## epsilon-Ti2N [P42/mnm], K substituting for Ti, 1 in 16
r²SCAN results
density of states within about 0.4 eV of the Fermi level: 0.573 states/eV per atom

## M'-GdTaO4, Lu_{Gd} center, 1 in 4
r²SCAN results
theoretical widest gap near the Fermi level: 4.521 eV
theoretical gap between filled and empty levels: 4.521 eV

## chalcopyrite CuAlSe2 [I-42d], Ni substituting for Cu, 1 in 16
vdW-DF-C09 results
remark: doubtful
theoretical widest gap near the Fermi level: 0.630 eV
experimental value: undoped CuAlSe2 (I-42d): band gap = 2.74 eV (single crystal, 77 K, photoreflectance A exciton)

## Cs8 Cu2 K2 O4 S1 Te1 [I4/mmm]
PBEsol results
theoretical band gap: 0.83 eV

## WMo2S3Te3 [Cm], sheet, 1 layer
HSE06+D3(BJ) results
electron effective mass: 0.53 electron masses

## Pd6Cu2B [Fm-3m], Li substituting for Pd, 1 in 24
HISS results
remark: doubtful
density of states within about 0.4 eV of the Fermi level: 0.238 states/eV per atom

## Co2Ni5RuGe2Si6 [P1]
r²SCAN results
volume: 11.6 Å³ per atom

## Br2 Ti1 [C2/m], sheet, 3 layers
CHGNet 0.3.0+D3(BJ) (machine-learned potential) results
cleavage energy: 0.38 J/m²

## Ir1 Li1 Sn4 [Fmmm]
r²SCAN+SOC results
density of states within about 0.4 eV of the Fermi level: 0.204 states/eV per atom

## InAl3P4 [R3m], neutral P vacancy (site 2 of 4), 32-atom cell
PBEsol results
theoretical gap between filled and empty levels: 0.000 eV

## In1 Mo3 S3 [P6_3/m]
PET-MAD-S 1.6 (machine-learned potential) results
formation energy: -0.65 eV per atom

## SrRhAuGa2 [P4/nmm], neutral Ga-on-Sr antisite, 30-atom cell, from the pure elements
HSE06 results
remark: doubtful: it includes the strain energy of another functional's geometry
formation energy: 2.50 eV

## Ca3 In1 Rh8 [R3m], Pd_{Rh} center (site 2 of 4), 1 in 32
PET-OMAD-S (machine-learned potential) results
substitution energy: -0.53 eV

## TiFe4Zn [F-43m], Mg substituting for Zn, 1 in 4
r²SCAN+rVV10 results
remark: doubtful
density of states within about 0.4 eV of the Fermi level: 0.767 states/eV per atom
spin polarisation near the Fermi level: -44.37 %
net spin moment of the cell: 30.19 μB
largest spin moment on one atom: 2.461 μB

## Ag1 Al2 Li1 Se4 [I-4], Ag_{Al}[0] center (site 1 of 2), 32-atom cell, from the pure elements
r²SCAN results
formation energy: 4.03 eV

## As3 C4 P1 Ti2 V6 [Cm]
PET-OMat-S (machine-learned potential) results
volume: 12.1 Å³ per atom

## Au1 Ca2 Mg1 [P4/mmm]
sX-LDA results
mean Fermi velocity: 5.842 10⁵ m/s

## La2ScFeO6 [P-1], neutral Li interstitial, 30-atom cell
PBEsol results
remark: not the ground state
net spin moment of the cell: 14 μB
largest spin moment on one atom: 3.798 μB

## Bi1 Cd1 Cl1 S2(100) surface [C2/m], 12.7 Å film
r²SCAN+D3(BJ) results
ionization energy: 5.20 eV

## Cs3 Hg2 Rb1 Sn2 [Pm], V_{Sn}[0] center (site 1 of 2), 32-atom cell
HSE06 results
theoretical gap between filled and empty levels: 0.000 eV

## Mo3 Sn2 V3 [R32], Mo_{Sn}[0] center, 32-atom cell
PBEsol results
density of states within about 0.4 eV of the Fermi level: 0.638 states/eV per atom

## Co2 Mn1 Ta1(110) surface [Fm-3m], 4.2 Å film
vdW-DF-C09 results
remark: doubtful: it includes the strain energy of another functional's geometry
surface energy: 2.97 J/m²

## Al2 S2 Te1 [C2/m]
r²SCAN+D3(BJ) results
density: 3.438 g/cm³
mean distance to the nearest neighbour: 2.341 Å
lattice constant a: 21.36 Å
lattice constant b: 3.664 Å
lattice constant c: 6.087 Å
β of the conventional cell: 94.65 °

## cotunnite HfO2, Mn_{Hf} center, 1 in 8
r²SCAN-L results
net spin moment of the cell: 3 μB
largest spin moment on one atom: 2.784 μB